Al2SeSCl2 (No. 6), -1.2% [010] uniaxial strain by DFT-LDA => CBM effective mass 0.46 m_0
ZrMnGe (I4/mmm), +2.25% uniaxial strain along [001], other dimensions held by SCAN (remark: doubtful) => strain energy Es 6.362 meV/atom, stress along the uniaxial loading direction (positive for tension) 5.200 GPa
Al5Ag2Ta (No. 139) by MS-PBEl => mean atomic volume 16 Å^3/atom
alpha-V2Mg2O7 (No. 14) by r²SCAN => calculated Eg 3.6 eV
WAs2 (Cmc21) by r²SCAN => E_form 0.0 eV atom⁻¹
C6H6INO (P21) by r2SCAN+D3(BJ) (remark: doubtful) => CBM effective mass 4.97 m_0
LaSiBi2 (No. 123), with the lattice vectors of LaGeBi2 by GGA-PBEsol => K0 59 GPa
AlPt4CoRu2 (No. 123), with the lattice vectors of Ru2CoPt4Cu by HISS => N(E) within ~0.2 eV of EF 0.362 states/eV per atom, near-EF spin polarization 22.17 %, largest single-site spin moment (m_max) 2.635 μ_B
CrNi3 (R-3m) by r²SCAN => N(E) within ~0.4 eV of EF 1.202 states/eV per atom, near-EF spin polarization 58.39 %, largest single-site spin moment (m_max) 2.589 μ_B
Mn2RhIr5Zr8 (No. 8) by GGA-PBEsol => Mn-site bond length averaged over the 11 nearest neighbours 2.853 Å
triclinic Mo2Ag2O7, -1% (100) biaxial strain by GW (G0W0@r2SCAN) => calculated Eg 3.6 eV [lab value: unstrained Mo2Ag2O7 (P-1): band gap = 2.63 eV (diffuse reflectance)]
TiScNa2O4 (No. 10) by PBEsol+SOC => N(E) within ~0.2 eV of EF 0.370 states/eV per atom, largest single-site spin moment (m_max) 0.731 μ_B, largest magnitude of the atomic orbital moment μL 0.023 μ_B
Cs2SnCl5Br (I4mm), on the lattice of Cs2GeCl5Br by GGA-PBEsol => elastic stiffness coefficient c33 21.75 GPa, elastic stiffness coefficient c44 10.08 GPa, Poisson's ratio from the Hill-averaged bulk and shear moduli 0.280, longitudinal acoustic velocity (polycrystalline average) 2.543 km s⁻¹, transverse sound velocity vt of the polycrystalline aggregate 1.406 km s⁻¹, θD^el 149.8 K
MgCd2Y3Au2Ag (Amm2), Amm2 order with 33% unlike pairs by GGA-PBEsol => calculated Eg 0.0 eV
GaAlMg5Ca (No. 15) by GGA-PBEsol => K0 40 GPa
AuCu3S2 (No. 155) by GGA-PBEsol => mean atomic volume 18 Å^3/atom